Computed values

CsCl-type lithium auride (Pm3̄m) by SevenNet-l3i5 (machine-learned potential) -> atomic volume 15 Å³/atom
trigonal Se (P3221), +0.8% biaxial strain in the (10-10) plane by PBE+D3(BJ) -> atomic volume 24 Å³/atom; vs measured: unstrained Se (P3121): volume 26.10 Å³/atom (diffraction)
CoAg₃ (Pmm2), +1.5% axial strain in the [100] direction by PBEsol -> atomic volume 15 Å³/atom
YGe2 (P6/mmm) by r²SCAN -> atomic volume 22 Å³/atom
Li₂MnV₃O₈ (P6₃mc) by PBE -> atomic volume 10 Å³/atom
ZrSi4C3Ge2 (P3m1) by PBEsol -> atomic volume 14 Å³/atom
cubic BZO by r²SCAN -> atomic volume 15 Å³/atom; vs measured: volume 14.73 Å³/atom (diffraction)
Sr₂TiMnO₆ (Fm3̄m) by PBEsol (remark: not the ground state) -> atomic volume 11 Å³/atom
Hf₃VO₈ (C2/m), +3% axial strain in the [010] direction by PBEsol -> atomic volume 12 Å³/atom
chalcopyrite CuGaTe2 (I-42d) by PET-OMAD-S (machine-learned potential) -> atomic volume 27 Å³/atom
CdGeS₂ (I4/mcm) by PBE -> atomic volume 30 Å³/atom
1T-HfSe2 (P-3m1) by LDA -> atomic volume 23 Å³/atom
wurtzite AgBr (P63mc) by PBEsol -> atomic volume 29 Å³/atom; vs measured: AgBr (Fm-3m): volume 24.04 Å³/atom (diffraction)
β-diplatinum silicide, +1.2% axial strain in the [0001] direction by r²SCAN -> atomic volume 15 Å³/atom; vs measured: unstrained Pt2Si (I4/mmm): volume 15.49 Å³/atom (diffraction)
Al₃PAs₂ (P3m1) by r²SCAN -> atomic volume 22 Å³/atom
NbTi₃O₈ (C2/m) by PBEsol -> atomic volume 11 Å³/atom